Simulation summary

- monoclinic C₄H₆O₃ (space group P2₁/c): r2SCAN+rVV10 stiffness coefficient c46 -1.8 GPa
- trigonal Y₃NS₂ (space group P3̄m1): r²SCAN (remark: metallic, and in good metals electrons carry most of the heat) Pugh's ductility index (B/G) 1.61, P-wave velocity V_P 6.44 km s⁻¹, S-wave velocity V_S 3.76 km s⁻¹, mean acoustic wave velocity 4.17 km s⁻¹, Debye temperature (Θ_D) 467 K, minimum lattice thermal conductivity κ_min 1.1 W m⁻¹ K⁻¹
- ZrFe5P3 (space group Pnma): r²SCAN ΔE_f -0.59 eV/atom
- triclinic TaSbF₁₀ (space group P1̄): r2SCAN+rVV10 mean Bader basin volume V_Bader of Ta 9.0 Å3, mean Bader basin volume V_Bader of Sb 8.3 Å3, mean Bader basin volume V_Bader of F 14.6 Å3
- rhombohedral KTbS₂ (space group R3̄m): r2SCAN+rVV10 (remark: 4f levels left out) energy above hull (E_hull) 0.0 meV/atom, ρ_calc 4.24 g/cm³
- orthorhombic La₄NiPd₃ (space group Pmm2): r²SCAN stiffness coefficient c44 28.5 GPa, stiffness coefficient c55 15.2 GPa, stiffness coefficient c66 19.8 GPa
- trigonal Li₂SnCl₆ (space group P3̄1m): r2SCAN+rVV10 shifted to the HSE06 gap direct absorption edge (α = 1 μm⁻¹) 4.39 eV, computed excess of the optical onset over the energy gap 0.07 eV, direct absorption edge (α = 10 μm⁻¹) 4.92 eV, α at 589 nm (direct transitions only) 0.00 per μm, maximum theoretical PV efficiency for a 0.5-micrometer-thick absorber (direct absorption only) 0.0 %
- monoclinic Ce₆Pt₁₁In₁₄ (space group C2/m): r²SCAN average Bader charge of Ce 1.49 e, average Bader charge of Pt -1.35 e, average Bader charge of In 0.43 e
- tetragonal Sc₂Rh₅AlB₂ (space group P4/mbm): r²SCAN interband ε_2 at 0.5 eV 52, interband ε_2 at 0.75 eV 29, interband ε_2 at 1 eV 23, interband ε_2 at 1.25 eV 23, interband ε_2 at 1.5 eV 22, interband ε_2 at 2 eV 19
- CsCeMnO3 (space group Cmcm): HSE computed band gap 2.42 eV
- tetragonal TiRh₂Pt (space group P4/mmm): r²SCAN 3d orbital population per Ti atom (occupied states) 2.8, E_F-referenced center of mass of the occupied Ti 3d partial DOS -2.58 eV, 4d orbital population per Rh atom (occupied states) 8.2, E_F-referenced center of mass of the occupied Rh 4d partial DOS -2.85 eV, 5d orbital population per Pt atom (occupied states) 8.8, E_F-referenced center of mass of the occupied Pt 5d partial DOS -4.05 eV
- tetragonal Ti₂WFe (space group P4/mmm): r²SCAN mean Bader basin volume V_Bader of Ti 10.2 Å3, mean Bader basin volume V_Bader of W 21.7 Å3, mean Bader basin volume V_Bader of Fe 17.1 Å3
- monoclinic Pd₃Ag₂Ga₈ (space group P2/m): r²SCAN Pd 4d partial density of states at the Fermi level per eV per Pd atom 0.21, Ag 4d partial density of states at the Fermi level per eV per Ag atom 0.061, Ga 4s partial density of states at the Fermi level per eV per Ga atom 0.089, Ga 4p partial density of states at the Fermi level per eV per Ga atom 0.27
- orthorhombic MoFeB (space group Cmcm): r²SCAN minimum B–B interatomic distance 1.81 Å, nearest-neighbour bond length d(Mo–B) 2.29 Å, nearest-neighbour bond length d(Fe–B) 2.34 Å
- monoclinic Rb₃LiCu₂Br₈ (space group C2/m): r2SCAN+U+rVV10 Cu quadrupolar coupling magnitude 87.3 MHz, maximum copper nuclear quadrupole resonance (NQR) frequency 44.5 MHz
- triclinic C₄N₅S₃ (space group P1̄): r2SCAN+rVV10 mean atomic volume 13.6 Å3/atom; vs lab value: volume = 13.91 Å³/atom (293 K, diffraction)
- orthorhombic TaZn (space group Cmme): r²SCAN density of states at the Fermi level 0.36 per eV per atom
- monoclinic VMo₂Cr₆ (space group C2/m): r²SCAN average Bader charge of V 0.59 e, average Bader charge of Mo -0.53 e, average Bader charge of Cr 0.08 e
- BaTa2Nb2O6 (space group P4/mmm): HSE computed E_gap with SO coupling 0.00 eV
- orthorhombic Na₂CrH₅ (space group Pnma): r²SCAN electron DOS mass m_de 3.0 m0, effective density of states in the conduction band at 300 K 1.3e+20 cm⁻³, energy offset of the next same-spin conduction band 0.00 eV, hole density-of-states effective mass 31 m0, 300 K effective density of valence-band states N_V 4.4e+21 cm⁻³, E(VB) − E(VB−1) in the spin channel of the valence-band maximum 0.00 eV
- NbPd4Cu (space group C2/m): r²SCAN Cu quadrupolar coupling magnitude 23.5 MHz, maximum copper nuclear quadrupole resonance (NQR) frequency 11.8 MHz
- monoclinic Ni(IO₃)₂·4H₂O (space group P2₁/c): r2SCAN+rVV10 2p orbital population per O atom (occupied states) 4.9, centroid of the occupied O 2p PDOS (E_VBM = 0) -3.85 eV
- tetragonal Sc₂HfIr₅B₂ (space group P4/mbm): r²SCAN 2p orbital population per B atom (occupied states) 2.6, E_F-referenced center of mass of the occupied B 2p partial DOS -5.43 eV
- orthorhombic YNiZn₂ (space group Cmcm): r²SCAN Y-site V_zz 3.96 ×10²¹ V/m², η of the EFG at Y 0.09, Ni-site V_zz 5.98 ×10²¹ V/m², η of the EFG at Ni 0.08, Ni quadrupolar coupling magnitude 23.4 MHz, maximum nickel nuclear quadrupole resonance (NQR) frequency 11.7 MHz